{"compound": "TaZr2S6", "space_group": "P-3m1", "method": "rVV10", "density of states within about 0.2 eV of the Fermi level [states/eV per atom]": 0.338}
{"compound": "Sr2CdH6", "space_group": "Fm-3m", "method": "GGA-PBEsol", "remark": "doubtful", "static dielectric constant": 25.5}
{"compound": "cadmium gallate", "space_group": "P-42m", "system": "+1.2% biaxial strain in the (001) plane", "method": "LDA", "mean electronic relative permittivity": 4.032, "long-wavelength refractive index (mean over directions)": 2.008}
{"compound": "AgFeSe2", "space_group": "I-42d", "system": "on the lattice of AgFeS2", "method": "GGA-PBEsol", "magnetic moment [μB/atom]": 0.00}
{"compound": "Co5Al3", "space_group": "Im-3m", "method": "HSE", "formation energy [eV/atom]": -0.45}
{"compound": "Cu3AsS4", "space_group": "P-43m", "system": "+2% biaxial strain in the (111) plane", "method": "GGA-PBEsol", "volume [Å³/atom]": 18.3, "observed": "unstrained Cu3AsS4 (Pmn21): volume 18.46 Å³/atom (diffraction)"}
{"compound": "CsCl2", "space_group": "I4/mmm", "system": "-1.5% uniaxial strain along [100]", "method": "r²SCAN", "energy relative to the unstrained cell [meV/atom]": 0.304, "uniaxial stress, positive in tension [GPa]": -0.160}
{"compound": "ZrTi2CuN", "space_group": "P4/mmm", "method": "r²SCAN", "lattice constant a [Å]": 4.077, "lattice constant c [Å]": 4.403, "density [g/cm³]": 6.001, "mean distance to the nearest neighbour [Å]": 2.240}
{"compound": "Fe2CoGe", "space_group": "C2/m", "method": "GGA-PBEsol", "remark": "doubtful: it relaxed to a cell whose proportions differ from the given one's by over 8%", "volume [Å³/atom]": 11.3}
{"compound": "BaAu2InS4", "space_group": "I222", "method": "PET-OMat-S (machine-learned potential)", "formation energy [eV/atom]": -0.74}
{"compound": "Cd2MnS3", "space_group": "P63mc", "system": "+1% biaxial strain in the (11-20) plane", "method": "PET-OMat-S (machine-learned potential)", "remark": "not the ground state; without LO-TO splitting", "highest zone-center phonon [cm-1]": 304}
{"compound": "VHf2S2Se4", "space_group": "C2", "system": "on the lattice of SnHf2S2Se4", "method": "HSE", "largest spin moment on one atom [μB]": 1.210}
{"compound": "MgZrIrCo", "space_group": "F-43m", "system": "+3% biaxial strain in the (110) plane", "method": "GGA-PBEsol", "remark": "without LO-TO splitting", "highest zone-center phonon [cm-1]": 320}
{"compound": "HfZrRu2Sb2", "space_group": "P-4m2", "system": "-1.2% uniaxial strain along [110]", "method": "MACE-MPA-0 (machine-learned potential)", "remark": "without LO-TO splitting", "highest zone-center phonon [cm-1]": 220}
{"compound": "ZnPtAl5", "space_group": "P4/mmm", "method": "r²SCAN", "formation energy [eV/atom]": -0.32}
{"compound": "Sr2AuSb", "space_group": "Fm-3m", "method": "HSE", "calculated band gap [eV]": 0.87}